First-principles data

| formula | space group | system | method | remark | result | observed |
|---|---|---|---|---|---|---|
| AlGa₂PtLa(100) surface | Imm2, No. 44 | 17.0 Å slab | rev-vdW-DF2 | - | mean density of states in a window of roughly ±0.2 eV centred on E_F 0.572 states/eV per atom | - |
| AuSc₃O₆ | P1̄, No. 2 | - | r2SCAN | - | average volume per atom 11 A^3/atom | - |
| CaInB2O6 | R-3 | Si substituting for In, 1 in 4 | HSE06 | - | substitution energy -4.8 eV | - |
| AlZn₇Sr₂ | C222, No. 21 | Ca on the Sr site (Ca_Sr), substitution level 1/6 | PET-OMAD-S (machine-learned potential) | - | substitution energy 0.0 eV | - |
| Co₈Ir₂AlTi | P4̄m2, No. 115 | - | SevenNet-0 (machine-learned potential) | - | average volume per atom 12 A^3/atom | - |
| Ca₂NH | Fd3̄m, No. 227 | - | HSE12s | - | calculated E_g 2.4 eV | - |
| rutile-type IrO₂ | - | Nb on the Ir site (Nb_Ir), substitution level 1/8 | PBEsol | - | substitution energy -5.2 eV | - |
| Sn₂Ru | I4/mcm, No. 140 | Cd on the Ru site (Cd_Ru), substitution level 1/8 | PET-OMat-S (machine-learned potential) | - | substitution energy 0.5 eV | - |
| HfGeO₄ | I4₁/amd, No. 141 | - | rSCAN | doubtful: it includes the strain energy of another functional's geometry | enthalpy of formation -2.9 eV/atom | - |
| TaZrTiSe₆ | R3, No. 146 | two-dimensional crystal, layer number N = 1 | r2SCAN+D3(BJ) | doubtful | mean density of states in a window of roughly ±0.2 eV centred on E_F 0.450 states/eV per atom | - |
| In2Ga4Te5Se | Cm | - | rVV10 | - | hole effective mass (harmonic mean over directions) 0.148 mₑ; polycrystalline shear modulus in the Voigt-Reuss-Hill approximation 13.65 GPa; Young's modulus (Voigt–Reuss–Hill average) 34.48 GPa; Poisson's ratio (Hill) 0.263 | - |
| Pd3Au4Bi | I4/mmm | Ag substituting for Pd (next to 8 Au and 4 Pd), 1 in 15 | HSE06 | - | substitution energy 0.1 eV | - |
| PtZnLa₂O₆(010) surface | P2₁/c, No. 14 | 8.6 Å slab | vdW-DF | - | electron affinity χ 4.7 eV | - |
| Sn₃Sb₂As | I4/mmm, No. 139 | - | PBEsol | - | average volume per atom 27 A^3/atom | - |
| Cd3HgS3Se | Cm | (010) surface, 8.4 Å film | HSE06 | - | surface energy 0.3 J m-2 | - |
| YCaSe₂F | P4/nmm, No. 129 | neutral antisite Y on the Ca sublattice (Y_Ca), relative to the pure elements, supercell of 30 atoms | r2SCAN | - | defect formation enthalpy ΔH_f -1.1 eV | - |
| CrZr₂LaN₄ | P2₁/m, No. 11 | neutral antisite La on the Zr sublattice (La_Zr), supercell size: 32 atoms | PBEsol | doubtful: differences from other cells or methods may come from unequal k-meshes, smearings or other settings | highest spin magnetic moment among all atomic sites 0.161 μB | - |
| Ga₂AlCuIr₄ | Amm2, No. 38 | - | PBEsol | - | enthalpy of formation -0.4 eV/atom | - |
| C₃Se₂Cl₄ | P2₁/m, No. 11 | neutral missing Se atom (v_Se), relative to the pure elements, supercell of 36 atoms | HSE06+D3(BJ) | doubtful: it includes the strain energy of another functional's geometry | defect formation enthalpy ΔH_f 1.9 eV | - |
| Sn₃Au₈Ba₃ | P1̄, No. 2 | Al on the Sn site (Al_Sn) (5-fold site), substitution level 1/6 | HSE06 | - | mean density of states in a window of roughly ±0.4 eV centred on E_F 0.349 states/eV per atom | - |
| Rb₅H₃Cl₂ | C2/m, No. 12 | - | r2SCAN | - | enthalpy of formation -1.0 eV/atom | - |
| Al₃Cu₂NiHfSc₂(010) surface | Amm2, No. 38 | 6.0 Å slab | mBEEF | - | mean density of states in a window of roughly ±0.2 eV centred on E_F 0.920 states/eV per atom | - |
| zircon-type ScVO4 | I41/amd | Nb substituting for Sc, 1 in 6 | PBEsol | - | calculated maximum gap around the Fermi energy 2.559 eV; calculated energy gap between occupied and unoccupied states 0.000 eV | undoped ScVO4 (I41/amd): optical gap = 3.49 eV (77 K, lowest band of the luminescence excitation spectrum) |
| Ge₅Si(010) surface | P2₁/m, No. 11 | film thickness: 8.0 Å, termination: H | MACE-MPA-0 (machine-learned potential) | - | γ (relative to bulk and molecular H₂) 0.283 J m-2 | - |
| Au₄Nb(101) surface | I4/mmm, No. 139 | 11.4 Å slab | r2SCAN | - | surface energy 1.4 J m-2 | - |
| 4Hb-TaS₂ | P6₃/mmc, No. 194 | Te on the S site (Te_S) (site 1 of 2), substitution level 1/24 | HSE06+D3(BJ) | - | substitution energy 1.4 eV | - |
| RbLiH2Br4 | I222 | - | r2SCAN | - | enthalpy of formation -1.2 eV/atom | - |
| HfLi₂Na₂O₄ | C2/m, No. 12 | neutral missing O atom (v_O) (4-fold site), supercell size: 27 atoms | DSH | - | calculated maximum gap around the Fermi energy 4.082 eV; calculated energy gap between occupied and unoccupied states 2.435 eV | - |
| Mn6Fe6Pt2CoNi | I4mm | - | r2SCAN | - | mean density of states in a window of roughly ±0.4 eV centred on E_F 0.690 states/eV per atom; spin polarization ratio near the Fermi energy -56.28 %; highest spin magnetic moment among all atomic sites 3.718 μB; energy of mixing ΔE_mix (reference states: Mn₃Fe₃PtNi and Mn₃Fe₃PtCo, both in space group P4mm) 1.183 meV atom⁻¹ | - |
| BaSO₄ | Pnma, No. 62 | - | HSE06 | - | calculated lowest direct band-gap energy E_dir 8.131 eV | - |
| ZrPbSc₂O₆ | Pmn2₁, No. 31 | F on the O site (F_O) (site 1 of 4), substitution level 1/24 | r2SCAN+rVV10 | doubtful: it includes the strain energy of another functional's geometry | substitution energy 1.1 eV | - |
| ZnSnSrSb₂ | Cmc2₁, No. 36 | - | OFR2 | doubtful: it includes the strain energy of another functional's geometry | enthalpy of formation -0.4 eV/atom | - |